Computed values

- Sn2TeI2 (P-3m1, No. 164): r²SCAN volume 39.0 Å³ per atom
- Nb3Na2KO9 (P3c1, No. 158): r2SCAN+rVV10 volume 12.3 Å³ per atom
- rock-salt radium selenide (Fm-3m, No. 225): r2SCAN+rVV10 density 6.43 g/cm³, cohesive energy 4.44 eV/atom [measured: density = 6.43 g/cm³]
- antimony selenide bromide (Pnma, No. 62): r2SCAN+D4 net magnetic moment 0.00 μB per atom
- Cd3PoSe2 (Imm2, No. 44): r²SCAN formation energy -0.61 eV per atom
- trinickel phosphide (R3, No. 146): PBEsol theoretical band gap 0.00 eV [measured: Ni3P (I-4): band gap = 0 eV (a metal, no gap)]
- CaMoO3 (Imma): PBEsol theoretical band gap 0.00 eV
- Al3ZnMg3Si2 (P-62m, No. 189): r²SCAN net magnetic moment 0.00 μB per atom
- Pd3Ti (I4/mmm, No. 139): r²SCAN formation energy -0.61 eV per atom [measured: Pd3Ti (P63/mmc): formation enthalpy = -260 kJ/mol]
- thallium(I) tellurite (Cm, No. 8): r²SCAN net magnetic moment 0.00 μB per atom
- BaNdO4B (Amm2, No. 38): r²SCAN formation energy -3.23 eV per atom
- TaRbS3 (P63mc, No. 186): HSE06 theoretical band gap 0.81 eV
- TiCa2O4 (P21/c, No. 14): r²SCAN electronic permittivity 4.57, lowest optical vibration at Γ 72 cm⁻¹, highest vibration at Γ, with the longitudinal shift 827 cm⁻¹, mean frequency of the polar vibrations 142 cm⁻¹
- chalcopyrite CuAlS2 (I-42d): PBEsol formation energy -0.83 eV per atom
- LiMgAsO4 (Pnma): HSE06 theoretical least direct gap 5.85 eV, density 3.72 g/cm³, energy above competing phases 7 meV/atom
- SrKP (P-62m, No. 189): r2SCAN+rVV10 volume 29.8 Å³ per atom